First-principles data

Compound, Symmetry, Case, Theory, Remark, Result, measured
CaRh2Si2, I4/mmm, (001) surface, DFT-r2SCAN, -, surface energy σ 1.30 J/m2, -
HfSnS3, "P21/m, #11", -, r²SCAN+rVV10, -, volume per atom 24.6 Å3/atom, HfSnS3 (Pnma): volume 23.42 Å³/atom (diffraction)
ZnBe3Te4, "Pmn21, #31", (210)-oriented surface, r²SCAN+rVV10, -, ionization potential (IP) 5.46 eV, -
CdAl8B14, "P-6m2, #187", -, DFT-r2SCAN, -, magnetic moment 0.00 μB per atom, -
Ba10Bi4O3, I4/mmm, -, r²SCAN+rVV10, -, theoretical density 6.52 g/cc; formation energy with respect to competing phases 20 meV per atom; cohesion energy 4.15 eV per atom; density of states at the Fermi level 0.44 per eV per atom, -
Zr36Ni11BiN12, "Pmm2, #25", -, DFT-r2SCAN, -, magnetic moment 0.00 μB per atom, -
NiCu2AgAuAl2, "P4/nmm, #129", -, DFT-r2SCAN, -, theoretical density 9.49 g/cc; cohesion energy 4.00 eV per atom; density of states at the Fermi level 0.27 per eV per atom, -
LSAO, "C2/m, #12", -, DFT-r2SCAN, -, magnetic moment 0.00 μB per atom, -
Y9Hf10N20, "P-3m1, #164", (0001)-oriented surface, DFT-r2SCAN, -, surface energy σ 0.37 J/m2, -
Sr4HfO6, R-3c, -, DFT-HSE06, -, calculated min. direct gap 5.37 eV, -
AuAlO2, "R-3m, #166", (01-12)-oriented surface, DFT-r2SCAN, -, ionization potential (IP) 4.72 eV, -
Mg(OH)Br, P3m1, -, DFT-r2SCAN, -, shear modulus μ 20 GPa; modulus of elasticity 52 GPa, -
silicon ditelluride, "R3, #146", (10-11)-oriented surface, r²SCAN+rVV10, perhaps lowered by a distortion, surface energy σ 0.41 J/m2, -
Ca2TaSbO7, "Imma, #74", -, DFT-r2SCAN, -, volume per atom 12.9 Å3/atom, -
Pb17PtZr6Ti12O54, "Pm, #6", -, DFT-r2SCAN, -, magnetic moment 0.00 μB per atom, -
In2Ge2TeSe, "R3m, #160", (10-11)-oriented surface, r²SCAN+rVV10, -, surface energy σ 0.62 J/m2, -